First-principles data

Task: estimate the LDA result for tetragonal Cs3RbS2 (cesium rubidium sulfide) (P-4m2, no. 115).
Answer: hole mass (harmonic mean over directions) 2.036 m_e

Q: What does LDA give for hexagonal AgCuGa2O4 (silver copper gallium oxide) (P-6m2, no. 187) (remark: doubtful)?
A: The hole mass (harmonic mean over directions) is 5.071 m_e.

Q: What does r2SCAN give for triclinic CsLiSnBr5Cl (P1, no. 1) (remark: doubtful)?
A: The hole mass (harmonic mean over directions) is 2.167 m_e.

Q: What does r2SCAN+D3(BJ)-ATM give for tetragonal K2MgGeS4 (I-42m, no. 121) (remark: doubtful)?
A: The hole mass (harmonic mean over directions) is 1.041 m_e.

Task: estimate the LDA (VWN) result for LiAlS2 (P-3m1).
Answer: hole mass (harmonic mean over directions) 0.645 m_e

Q: What does PBEsol give for rhombohedral GaAl6P7 (gallium aluminum phosphide) (R3m, no. 160)?
A: The hole mass (harmonic mean over directions) is 0.348 m_e, the shear modulus (Hill average) is 46.63 GPa, the Young's modulus (Hill average) is 118.6 GPa, the elastic constant C11 is 157.9 GPa and the elastic constant C12 is 55.89 GPa.

Task: estimate the AM05 result for MgIn2GeN4 (I-4).
Answer: hole mass (harmonic mean over directions) 0.308 m_e

Task: estimate the r2SCAN result for monoclinic MgZn4S3Te2 (Cm, no. 8) (remark: doubtful).
Answer: hole mass (harmonic mean over directions) 0.364 m_e

Task: estimate the r2SCAN+D3(BJ)-ATM result for rhombohedral Ca2CdSeO6 (R-3, no. 148) (remark: doubtful).
Answer: hole mass (harmonic mean over directions) 2.485 m_e

Q: What does PBEsol give for stannite copper zinc silicon sulfide (I-42m, no. 121)?
A: The hole mass (harmonic mean over directions) is 0.486 m_e, the shear modulus (Hill average) is 37.47 GPa, the Young's modulus (Hill average) is 98.96 GPa, the elastic constant C11 is 124.0 GPa and the elastic constant C12 is 76.78 GPa.

Q: What does PBEsol give for monoclinic Cs4Au2HCl (P2/m, no. 10) (remark: doubtful)?
A: The hole mass (harmonic mean over directions) is 0.734 m_e.

Q: What does r2SCAN give for orthorhombic LaLu3Se4F4 (Imm2, no. 44)?
A: The hole mass (harmonic mean over directions) is 0.730 m_e and the highest zone-centre vibration of the computed cell is 481.1 cm⁻¹.

Task: estimate the PBEsol result for rhombohedral KNaSn2Cl6 (potassium sodium tin chloride) (R3, no. 146).
Answer: hole mass (harmonic mean over directions) 0.650 m_e, shear modulus (Hill average) 2.96 GPa, Young's modulus (Hill average) 8.27 GPa, elastic constant C11 18.57 GPa and elastic constant C12 14.09 GPa

Task: estimate the r2SCAN+D3(BJ) result for H5NCl2 (Imm2) (remark: doubtful).
Answer: hole mass (harmonic mean over directions) 1.726 m_e

Task: estimate the r2SCAN result for orthorhombic Sr2Au2AsPO8 (Amm2, no. 38).
Answer: hole mass (harmonic mean over directions) 1.218 m_e

Task: estimate the r2SCAN result for LiZrIrGe (F-43m).
Answer: hole mass (harmonic mean over directions) 0.621 m_e

Task: estimate the PBEsol result for rhombohedral RbRhSe2 (rubidium rhodium selenide) (R3m, no. 160).
Answer: hole mass (harmonic mean over directions) 1.200 m_e, shear modulus (Hill average) 29.74 GPa, Young's modulus (Hill average) 76.21 GPa, elastic constant C11 112.3 GPa and elastic constant C12 44.46 GPa

Q: What does rSCAN give for tetragonal MgAs2 (magnesium arsenide) (I4_122, no. 98)?
A: The hole mass (harmonic mean over directions) is 0.318 m_e.

Q: What does r2SCAN+rVV10 give for monoclinic ZrPtS2Se2 (C2/m, no. 12) (remark: doubtful: the gap is so narrow that the bands may be inverted)?
A: The hole mass (harmonic mean over directions) is 0.299 m_e.

Q: What does r2SCAN+D3(BJ) give for triclinic Ra3Sr3S2O4 (P-1, no. 2) (remark: doubtful)?
A: The hole mass (harmonic mean over directions) is 1.026 m_e.

Task: estimate the TASK result for rhombohedral PbSnSSe (R3m, no. 160) (remark: doubtful).
Answer: hole mass (harmonic mean over directions) 0.110 m_e

Task: estimate the r2SCAN+SOC result for rhombohedral Pb5Se4Te (R3m, no. 160).
Answer: hole mass (harmonic mean over directions) 1.027 m_e

Q: What does r2SCAN give for tetragonal Al4SnSiTe2 (I-4, no. 82)?
A: The hole mass (harmonic mean over directions) is 0.244 m_e.

Q: What does PBEsol give for monoclinic Na2HgSiS2Se2 (C2, no. 5)?
A: The hole mass (harmonic mean over directions) is 1.127 m_e.

Task: estimate the AM05 result for half-Heusler titanium cobalt antimonide (F-43m, no. 216) (+0.75% (001) biaxial strain).
Answer: hole mass (harmonic mean over directions) 0.771 m_e
In the lab, unstrained TiCoSb (half-Heusler C1b, F-43m) shows a hole mass of 1.9 m_e (single crystal, heavy holes, ARPES).

Task: estimate the TASK result for rhombohedral Cd4HgSSe4 (R3m, no. 160).
Answer: hole mass (harmonic mean over directions) 0.301 m_e

Task: estimate the mTASK result for triclinic Te2O2I7F (P1, no. 1).
Answer: hole mass (harmonic mean over directions) 0.896 m_e

Task: estimate the r2SCAN result for ScBa2TaO6 (Amm2) (remark: doubtful).
Answer: hole mass (harmonic mean over directions) 1.676 m_e

Task: estimate the LDA (VWN) result for orthorhombic Na4AuBr3 (sodium gold bromide) (Cmmm, no. 65).
Answer: hole mass (harmonic mean over directions) 0.799 m_e

Q: What does GAM give for orthorhombic CsKS2 (cesium potassium sulfide) (Imm2, no. 44)?
A: The hole mass (harmonic mean over directions) is 2.486 m_e.

Q: What does mTASK give for monoclinic Fr2In2I3Br (Pm, no. 6) (remark: doubtful)?
A: The hole mass (harmonic mean over directions) is 1.258 m_e.

Q: What does LDA give for triclinic K3RbSnGeAs4 (P1, no. 1)?
A: The hole mass (harmonic mean over directions) is 1.097 m_e.